Within r²SCAN, SnZn<sub>2</sub>S<sub>4</sub> (I-42m) is found to have a ΔH<sub>f</sub> of -0.7 eV/atom.

Within r²SCAN, Mg2CdO3 (P-3m1) is found to have a ΔH<sub>f</sub> of -2.3 eV/atom.

Within r²SCAN, TaHfB<sub>2</sub> (Amm2) is found to have a ΔH<sub>f</sub> of -0.8 eV/atom.

Within r²SCAN, rutile NbO2 (P42/mnm) is found to have a ΔH<sub>f</sub> of -2.7 eV/atom. Measurements on NbO2 (P42/mnm) find a formation enthalpy of -797 kJ/mol (rutile type).

wurtzite AlN (P63mc) was studied in r²SCAN, where its ΔH<sub>f</sub> equals -1.6 eV/atom. Measurements on it find a formation enthalpy of -318 kJ/mol, or -1.648 eV/atom (hexagonal, 298 K).

NbGaF<sub>6</sub> (R-3) was studied in r²SCAN, where its ΔH<sub>f</sub> equals -2.9 eV/atom.

Within r²SCAN, NbTi<sub>3</sub>C<sub>4</sub> (Pm-3m) is found to have a ΔH<sub>f</sub> of -0.9 eV/atom.

Al<sub>2</sub>Ga<sub>2</sub>La (I4/mmm) was studied in r²SCAN, where its ΔH<sub>f</sub> equals -0.6 eV/atom.

Within r²SCAN, Al<sub>2</sub>InN<sub>3</sub> (Cmc2<sub>1</sub>) is found to have a ΔH<sub>f</sub> of -1.1 eV/atom.

Os<sub>2</sub>RbO<sub>6</sub> β-pyrochlore was studied in r²SCAN, where its ΔH<sub>f</sub> equals -1.3 eV/atom.

Within r²SCAN, ScTi2N2 (Immm) is found to have a ΔH<sub>f</sub> of -1.7 eV/atom.

Within r²SCAN, Nb3Te (Pm-3n) is found to have a ΔH<sub>f</sub> of -0.2 eV/atom.

Within r²SCAN, Ga<sub>6</sub>Fe<sub>6</sub>Zr (Immm) is found to have a ΔH<sub>f</sub> of -0.3 eV/atom.

Within r²SCAN, AuBe5-type Ni<sub>5</sub>Zr (F-43m) is found to have a ΔH<sub>f</sub> of -0.3 eV/atom. In experiments on Ni5Zr (F-43m), the formation enthalpy is -209.9 kJ/mol (powder, calorimetry).

Within r²SCAN, Zr<sub>2</sub>GeTe (R3m) is found to have a ΔH<sub>f</sub> of -1.0 eV/atom.

Within r²SCAN, fergusonite yttrium niobate is found to have a ΔH<sub>f</sub> of -3.5 eV/atom.

Within r²SCAN, NiNbB<sub>3</sub> (Cmcm) is found to have a ΔH<sub>f</sub> of -0.5 eV/atom.

Within r²SCAN, Ag<sub>3</sub>Zr<sub>2</sub> (P4/nmm) is found to have a ΔH<sub>f</sub> of -0.1 eV/atom.

Ru<sub>2</sub>LaGe<sub>2</sub> (I4/mmm) was studied in r²SCAN, where its ΔH<sub>f</sub> equals -0.7 eV/atom.

Within r²SCAN, Mg<sub>2</sub>AsN<sub>3</sub> (Cmc2<sub>1</sub>) is found to have a ΔH<sub>f</sub> of -0.7 eV/atom.

VAs2 (C2/m) was studied in r²SCAN, where its ΔH<sub>f</sub> equals -0.4 eV/atom.

Sr2ZnMoO6 (I4/m) was studied in r²SCAN, where its ΔH<sub>f</sub> equals -2.6 eV/atom.

GaPtSr (P2<sub>1</sub>3) was studied in r²SCAN, where its ΔH<sub>f</sub> equals -0.9 eV/atom.

Hf<sub>4</sub>N<sub>3</sub> (R-3m) was studied in r²SCAN, where its ΔH<sub>f</sub> equals -1.7 eV/atom.

Mo4FeB3 (I4/mcm) was studied in r²SCAN, where its ΔH<sub>f</sub> equals -0.4 eV/atom.

Within r²SCAN, NiCo<sub>7</sub>Si<sub>16</sub> (Fm-3m) is found to have a ΔH<sub>f</sub> of -0.4 eV/atom.

Within r²SCAN, NiMoP<sub>2</sub> (P6<sub>3</sub>/mmc) is found to have a ΔH<sub>f</sub> of -0.6 eV/atom.

Within r²SCAN, CdMg<sub>2</sub>Se<sub>3</sub> (Cc) is found to have a ΔH<sub>f</sub> of -1.2 eV/atom.

Within r²SCAN+rVV10, Bi<sub>3</sub>Ga<sub>4</sub>As (P-43m) is found to have a ΔH<sub>f</sub> of -0.1 eV/atom.

Hf<sub>5</sub>Ge<sub>3</sub> (P6<sub>3</sub>/mcm) was studied in r²SCAN, where its ΔH<sub>f</sub> equals -0.7 eV/atom.

Within r²SCAN, Al<sub>6</sub>TiLi (Fm-3m) is found to have a ΔH<sub>f</sub> of -0.2 eV/atom.

Within r²SCAN, PbBi2Nb2O9 (I4/mmm) is found to have a ΔH<sub>f</sub> of -2.1 eV/atom.